Calculated properties

DFT (PBEsol) run on CrRbS2 (R3m) finished: highest zone-centre vibration of the computed cell = 314.4 cm⁻¹, largest spin moment on one atom = 2.846 μB
rVV10 run on SnS2 (Ibam) (remark: without LO-TO splitting) finished: highest zone-center phonon = 368 cm-1 [measured: SnS2 (P-3m1): highest zone-centre phonon = 339 cm⁻¹ (single crystal, room-temperature far-infrared reflectivity)]